Simulation summary

[SevenNet-l3i5 (machine-learned potential)] SiGeP2O in P21 (remark: without LO-TO splitting): highest optical phonon frequency at Γ = 751 cm^-1
[PET-OMAD-S (machine-learned potential)] W2MoSi6 in C222, +1.5% biaxial strain in the (100) plane, other dimensions held (remark: without LO-TO splitting): highest optical phonon frequency at Γ = 389 cm^-1
[PBEsol] ZrAsBr, 2D slab, biaxial strain ε∥ = +1% (remark: without LO-TO splitting): highest optical phonon frequency at Γ = 261 cm^-1
[PBEsol] NaAgSe in P4/nmm (remark: without LO-TO splitting): highest optical phonon frequency at Γ = 169 cm^-1
[MACE-MPA-0 (machine-learned potential)] LuAuSn in F-43m, under 1 GPa pressure (remark: without LO-TO splitting): highest optical phonon frequency at Γ = 143 cm^-1
[PBEsol] BiSbTe3, 2D slab, biaxial strain ε∥ = -3% (remark: without LO-TO splitting): highest optical phonon frequency at Γ = 183 cm^-1
[LDA] K4HgP2 in R-3m (remark: without LO-TO splitting): highest optical phonon frequency at Γ = 342 cm^-1 [expt.: highest zone-centre phonon = 341 cm⁻¹ (powder, far-infrared absorption)]
[PBEsol] ordered Ge0.75Si0.25 in C2/m (remark: without LO-TO splitting): highest optical phonon frequency at Γ = 451 cm^-1
[MACE-MPA-0 (machine-learned potential)] NiAs-type SnCu (remark: without LO-TO splitting): highest optical phonon frequency at Γ = 198 cm^-1
[PET-OMat-S (machine-learned potential)] Al4AsSb2P in Pm (remark: without LO-TO splitting): highest optical phonon frequency at Γ = 389 cm^-1
[PBE+D3(BJ)] Sb2Se2Te in R3m, -1.5% (0001) biaxial strain (remark: without LO-TO splitting): highest optical phonon frequency at Γ = 197 cm^-1
[PBEsol] NaCuSnN2 in P-4m2 (remark: without LO-TO splitting): highest optical phonon frequency at Γ = 422 cm^-1
[LDA] MgZn2Se3 in P3m1 (remark: without LO-TO splitting): highest optical phonon frequency at Γ = 351 cm^-1
[PBE] TiSiO4 in P-6m2, -0.5% uniaxial strain parallel to [11-20] (remark: without LO-TO splitting): highest optical phonon frequency at Γ = 1166 cm^-1
[PET-OMAD-S (machine-learned potential)] AuAg2Cu2In7 in P2 (remark: without LO-TO splitting): highest optical phonon frequency at Γ = 198 cm^-1
[r2SCAN+rVV10] Bi5Sb3 in R3m (remark: without LO-TO splitting): highest optical phonon frequency at Γ = 134 cm^-1
[PET-OMat-S+D3(BJ) (machine-learned potential)] 2H-ScCuO2 in P63/mmc (remark: without LO-TO splitting): highest optical phonon frequency at Γ = 737 cm^-1
[PBEsol] ordered HgS0.5Se0.5 in P3m1, -2.4% (0001) biaxial strain (remark: without LO-TO splitting): highest optical phonon frequency at Γ = 257 cm^-1
[PET-OMat-S (machine-learned potential)] NiB in Pm-3m (remark: without LO-TO splitting): highest optical phonon frequency at Γ = 317 cm^-1
[PET-OMat-S (machine-learned potential)] Al4SeS3 in Pm (remark: without LO-TO splitting): highest optical phonon frequency at Γ = 464 cm^-1
[PBEsol] CdSO4 in Cmcm, in the unit cell of CaSO4 (remark: without LO-TO splitting): highest optical phonon frequency at Γ = 1069 cm^-1
[vdW-DF2] rock-salt ZrN in Fm-3m (remark: without LO-TO splitting): highest optical phonon frequency at Γ = 427 cm^-1
[PBEsol] MoP in P-6m2, -1% uniaxial strain parallel to [11-20] (remark: without LO-TO splitting): highest optical phonon frequency at Γ = 415 cm^-1 [expt.: unstrained MoP (P-6m2): highest zone-centre phonon = 409 cm⁻¹ (single crystal, Raman at room temperature)]
[PBEsol] Cr2Tl in I4/mmm, +3% (001) biaxial strain (remark: without LO-TO splitting): highest optical phonon frequency at Γ = 309 cm^-1